Simulation summary

Calculations on BaZnBO3F (space group P-6) (+1% biaxial strain in the (11-20) plane) with r2SCAN yield a lowest q = 0 optical phonon frequency ν_opt (minus sign if imaginary) of 112.6 cm⁻¹, a direction-averaged optical dielectric constant of 2.888 and a mean long-wavelength refractive index of 1.700.

With MS1, we obtain for intermetallic Ca2Cu3 (space group P-3m1) a N(E) within ~0.2 eV of EF of 0.515 states/eV per atom.

With LDA, we obtain for Ca2La2CuAgP4 (space group Cm) (remark: doubtful: it includes the strain energy of another functional's geometry) a ΔHf of -1.03 eV atom⁻¹.

Calculations on Sn3Ge2Si (space group I-4m2) with PBEsol yield a bulk modulus B0 of 55 GPa.

Calculations on CuSbF6 (space group R-3) with PBEsol yield a unit cell dimension a of 5.660 Å, a unit-cell parameter c of 13.95 Å, a ρ_calc of 3.853 g/cm³ and a mean nearest-neighbour distance of 1.983 Å. Measurements on it find a = 5.304, c = 14.53 Å (single crystal, single-crystal XRD).

Calculations on Ag2ScF5 (space group Immm) (at 3 GPa) with HSE12s yield a calculated smallest direct gap of 3.939 eV.

Calculations on NiAl4Ge (nickel aluminum germanide) (space group P4/mmm) with r2SCAN yield a V/N of 16.7 Å³ per atom.

With HSE06, we obtain for ZnGa2SiAs4 (space group I-42m) (-2% biaxial strain in the (100) plane) (remark: without LO-TO splitting) a top zone-centre optical mode of 406 cm⁻¹.

With LDA, we obtain for LiRuCl6 (space group P-1) (remark: doubtful: it includes the strain energy of another functional's geometry) a ΔHf of -0.95 eV atom⁻¹.

Calculations on silver aluminum diselenide (AgAlSe2) (space group P3m1) (-1.5% biaxial strain in the (0001) plane, other dimensions held) with r2SCAN yield an elastic strain energy of 4.965 meV per atom and an average in-plane normal stress (+ tensile, − compressive) of -2.503 GPa.

Calculations on intermetallic TiRu (space group P4/mmm) with TPSS yield a ΔHf of -0.76 eV atom⁻¹. Experiment gives TiRu (Pm-3m) a formation enthalpy of -154 kJ/mol (by calorimetry).

With PET-OMat-S (machine-learned potential), we obtain for NbTaW2Si2 (niobium tantalum tungsten silicide) (space group Fmm2) a bulk modulus B0 of 237 GPa.

With HSE06+D3, we obtain for LaH2Br (space group R-3m) (at 6 GPa) a calculated band gap Eg of 3.25 eV.

Calculations on Zn4AsPN6 (space group Cm) (-1% biaxial strain in the (010) plane) with PET-OMAD-S (machine-learned potential) yield an elastic strain energy of 2.312 meV per atom and an average in-plane normal stress (+ tensile, − compressive) of -3.345 GPa.

With rigid-ion Morse (force field), we obtain for strontium monoaluminate (SrAl2O4) (space group Pnma) a Hill shear modulus of 73.62 GPa, an isotropic Young's modulus in the Voigt–Reuss–Hill (VRH) scheme of 187.9 GPa, an isotropic Poisson ratio (VRH) of 0.276, a longitudinal wave speed cL in a polycrystal of 7.074 km s⁻¹, a speed of sound (shear waves, polycrystal) of 3.934 km s⁻¹ and a Debye temperature from elastic wave velocities of 600.4 K.

Calculations on NaLi2BiI6 (sodium lithium bismuth iodide) (space group R3) with HSE06 yield a calculated smallest direct gap of 3.509 eV.

With PBEsol, we obtain for Sn2AsSe (space group R-3m) a lowest q = 0 optical phonon frequency ν_opt (minus sign if imaginary) of 57.39 cm⁻¹.

Calculations on LaNbO4 (space group P2/c) with DD-r2SCANH yield a calculated smallest direct gap of 6.032 eV. When LaNbO4 (monoclinic fergusonite, C2/c) is measured, the band gap is 4.35 eV (powder, UV-vis diffuse reflectance).

Calculations on intermetallic Zn3Al5 (space group Cmmm) with PET-OMAD-S (machine-learned potential) (remark: without LO-TO splitting) yield a top zone-centre optical mode of 298 cm⁻¹.

With LDA, we obtain for Mg2ZrO4 (magnesium zirconium oxide) (space group C2/m) a directional harmonic mean hole mass ⟨1/mh*⟩⁻¹ of 0.913 m₀, a Hill shear modulus of 61.54 GPa, an isotropic Young's modulus in the Voigt–Reuss–Hill (VRH) scheme of 161.7 GPa, an isotropic Poisson ratio (VRH) of 0.314 and a longitudinal wave speed cL in a polycrystal of 7.636 km s⁻¹.

With GFN1-xTB (tight binding), we obtain for Al3P2As (space group Pmm2) a V/N of 21.4 Å³ per atom.

Calculations on Sn9Si (tin silicide) (space group R3m) with PBEsol yield a V/N of 33.3 Å³ per atom.

With mBEEF, we obtain for SnSi3 (space group P-6m2) (-0.5% uniaxial strain along [0001]) a V/N of 23.2 Å³ per atom.

Calculations on Ba4SeTe3 (space group Pmmm) (-1.6% biaxial strain in the (001) plane) with PBEsol yield a static dielectric constant ε0 of 13.6.